Ru2CeSi2 (I4/mmm)
functional: AM05
bulk elastic modulus: 164 GPa

BaLiB9O15 (R-3c)
functional: optB88-vdW
V/N: 11.5 Å^3/atom
measured: volume 11.37 Å³/atom (293 K, diffraction)

double perovskite AgTlCs2Br6, cell and ions relaxed in r2SCAN+rVV10
functional: mBJ
calculated VBM–CBM gap: 0.00 eV
measured: band gap 0.95 eV

Sc2CdS4 (Fd-3m), r2SCAN-optimized structure
functional: evGW0
calculated Eg (direct): 2.70 eV
measured: band gap 2.3 eV (spinel)

chalcopyrite CuGaTe2 (I-42d)
functional: revTPSS
C33: 74.4 GPa
C44: 33.9 GPa
C66: 34.5 GPa

cesium triborate (P212121)
functional: r²SCAN
E_f: -2.59 eV/atom

B20 manganese monosilicide
functional: AM05
lattice parameter along the a axis: 4.462 Å
measured: a = 4.558 Å (cubic B20, X-ray diffraction)

hexagonal perovskite Nb4Ba5O15
functional: SCAN
E_f: -3.24 eV/atom

BiTaO4 (Pnna), on the r2SCAN structure
functional: TASK
calculated VBM–CBM gap: 4.34 eV
measured: BiTaO4 (P-1): band gap 2.77 eV (powder, UV-visible diffuse reflectance)

Heusler Ru2MnGa (Fm-3m)
functional: MS2
lattice parameter along the a axis: 5.913 Å
measured: a = 5.992 Å (L21, 298 K)

wurtzite-stannite copper cadmium germanium sulfide
functional: BEEF-vdW
V/N: 20.9 Å^3/atom
measured: volume 19.85 Å³/atom (diffraction)

Nb4GaS8 (F-43m)
functional: PBEsol
V/N: 18.8 Å^3/atom
measured: volume 19.15 Å³/atom (50 K, diffraction)

pyrite-type platinum diarsenide
functional: r2SCAN0
V/N: 17.6 Å^3/atom
measured: volume 17.70 Å³/atom (diffraction)

wurtzite GaN (P63mc)
functional: BEEF-vdW
effective isotropic shear modulus μ: 104 GPa
isotropic Young's modulus: 258 GPa
isotropic Poisson's ratio: 0.238
C11: 317 GPa
C12: 106 GPa
C13: 72.2 GPa
measured: shear modulus 118 GPa, Young's modulus 305 GPa (hexagonal, Voigt average of measured single-crystal stiffnesses), Poisson's ratio 0.183 (298 K), C11 390 GPa (wurtzite), C12 145 GPa (298 K), C13 106 GPa (single crystal, 300 K)

monoclinic gallium telluride
functional: HSE06
V/N: 33.4 Å^3/atom
measured: volume 29.94 Å³/atom (diffraction)

La4FeSb2Se10 (Pbcm)
functional: RPBE
spin magnetic moment of Fe: 3.13 Bohr magnetons

B2 AgLa
functional: vdW-DF-cx
effective isotropic shear modulus μ: 15.6 GPa
isotropic Young's modulus: 43.1 GPa
isotropic Poisson's ratio: 0.378
C11: 69.3 GPa
C12: 53.6 GPa
C13: 53.6 GPa
measured: C11 60.3 GPa (270 K, elastic constant measurement), C12 43.2 GPa (270 K, elastic constant measurement)

scandium chloride (R-3)
functional: HSE06
calculated VBM–CBM gap: 5.52 eV

lanthanum oxytelluride (I4/mmm), r2SCAN-optimized structure
functional: CAM-B3LYP
calculated VBM–CBM gap: 5.52 eV

Ti2GaN (P63/mmc)
functional: HSE06
C33: 312 GPa
C44: 133 GPa
C66: 132 GPa

Hg3Tl2Te4 (C2/c)
functional: vdW-DF2
E_f: -0.12 eV/atom

orthorhombic potassium sulfate
functional: PET-MAD, harmonic, on a structure that the potential relaxed and DFT didn't
remark: without LO-TO splitting
highest optical phonon frequency at Γ: 1143 cm⁻¹
measured: highest zone-centre phonon 1146 cm⁻¹ (powder, Raman)

CuSe3Br (Pmna)
functional: MS2
C33: 46.5 GPa
C44: 13.5 GPa
C66: 6.1 GPa

zircon (ZrSiO4)
functional: HSE06
low-frequency dielectric constant: 12.1
measured: static permittivity 12 (zircon, ceramic, approximate value)

delafossite CuInO2 (R-3m)
functional: HSEsol
V/N: 13.3 Å^3/atom
measured: volume 13.60 Å³/atom (diffraction)

SnFeRh2 (I4/mmm)
functional: AM05
total magnetic moment per atom: 0.94 μ_B/atom
measured: saturation moment per atom 0.925 μB (tetragonally distorted Heusler, 4.2 K)

Ru2USi2 (I4/mmm)
functional: PBE
lattice parameter along the a axis: 4.151 Å
length of lattice vector c: 9.569 Å
measured: a = 4.127 Å

SnZrPd2 (Fm-3m)
functional: r²SCAN
lattice parameter along the a axis: 6.593 Å
measured: a = 6.561 Å (cubic MnCu2Al-type full Heusler, 300 K, powder XRD)

CsCl-type thallium iodide (Pm-3m)
functional: revTPSS
zone-center transverse-optic mode frequency ωTO: 36.1 cm⁻¹
measured: zone-centre TO phonon 53 cm⁻¹ (CsCl type, infrared absorption)

rock-salt MgS (Fm-3m)
functional: r²SCAN
optical dielectric constant: 4.81
measured: electronic permittivity 5.11 (rock-salt)

Cs2HgSn3Se8 (P212121)
functional: vdW-DF-cx
calculated VBM–CBM gap: 0.86 eV
measured: band gap 1.96 eV (orthorhombic)

β-pyrochlore Os2RbO6
functional: revPBE
lattice parameter along the a axis: 10.265 Å
measured: a = 10.114 Å (β-pyrochlore)